Calculated properties

Crystal; Space group; Case; Method; Remark; Average volume per atom [Å3/atom]; expt.
LaSeCl; Pnma; -; PET-MAD-S 1.6+D3(BJ) (machine-learned potential); -; 24.9; -
Li2CdSnTe2Se2; Fmm2; -; HISS; -; 29.0; -
MoPt2; Immm; (100)-plane biaxial strain: +1.6%; OFR2; -; 15.3; unstrained MoPt2 (Immm): volume 14.77 Å³/atom (diffraction)
TiCuZnAl; F-43m; -; r2SCAN+SOC; -; 14.0; -
Li5CuO4; C2/m; (100)-plane biaxial strain: -1%; MACE-MPA-0 (machine-learned potential); -; 9.9; -
Mn4Fe2AlPb; I4/mmm; -; DFT-LDA; doubtful: it relaxed to a cell whose proportions differ from the given one's by over 8%; 12.3; -
Ag2HgGeSe4; I-4; -; MS1; -; 26.7; -
Rb2MgSiS4; I-42m; -; r2SCAN meta-GGA; -; 25.5; -
HfZr2Pt3Zn3; Amm2; -; r2SCAN meta-GGA; -; 17.3; -
ZrPtGe; F-43m; -; DFT (PBEsol); -; 19.2; ZrPtGe (Pnma): volume 16.91 Å³/atom (295 K, diffraction)
POFCl2; P21/c; -; MACE-MPA-0+D3(BJ) (machine-learned potential); -; 22.3; -
Cs4BaSr3Bi4; I-42m; (001)-plane biaxial strain: -0.8%; DFT (PBEsol); -; 49.0; -
MoRhNi; P63/mmc; -; r2SCAN meta-GGA; doubtful; 13.4; -
YHBrI; P63mc; under uniaxial strain of +2% in the [0001] direction; rVV10; -; 25.0; -
BeHg3Te4; P-43m; -; PET-OMat-S (machine-learned potential); -; 32.8; -
MgZr3N; Pmmm; (100)-plane biaxial strain: -3.6%; PET-OMAD-S (machine-learned potential); -; 17.6; -
Mg4ZnSe5; R3m; -; DFT (PBEsol); -; 25.4; -
Ba2SnO4; Fddd; -; DFT (PBEsol); -; 19.7; Ba2SnO4 (I4/mmm): volume 16.17 Å³/atom (diffraction)
ScPd6Sb; P4/mmm; -; PET-OMAD-S (machine-learned potential); -; 15.5; -
Ca2PdInN; P4/mmm; -; mBEEF; -; 20.4; -
ZrCu4ZnAl2; P4/mmm; -; SG4; -; 13.9; -
Cd3ZnSe3Te; Pm; -; DFT (PBEsol); -; 28.0; -
BaCaAg2As2; P-3m1; (11-20)-plane biaxial strain: +2%; BEEF-vdW; -; 26.7; -
YSc2InN4; P4/mmm; -; SOGGA; -; 12.3; -
MgYZn2; Fm-3m; -; SCAN; -; 19.4; -
Sr2ZnO2Br2; C2/m; -; r2SCAN+D3(BJ)-ATM; -; 21.6; -
3R-MoSe2; R3m; -; GFN1-xTB (tight binding); doubtful: it relaxed to a cell whose proportions differ from the given one's by over 8%; 20.2; -
Sc2GaAlN4; P4/mmm; -; r2SCAN meta-GGA; -; 10.3; -
Ti3W; Immm; -; r2SCAN meta-GGA; -; 16.7; -
WCo2Ga; P4/mmm; -; DFT (PBEsol); -; 12.0; -
Mg3NiSc4; Im-3m; -; PET-OMAD-S (machine-learned potential); -; 20.2; -
Tl2SBr2Cl4; I4/mmm; -; LC-ωPBE; -; 27.9; -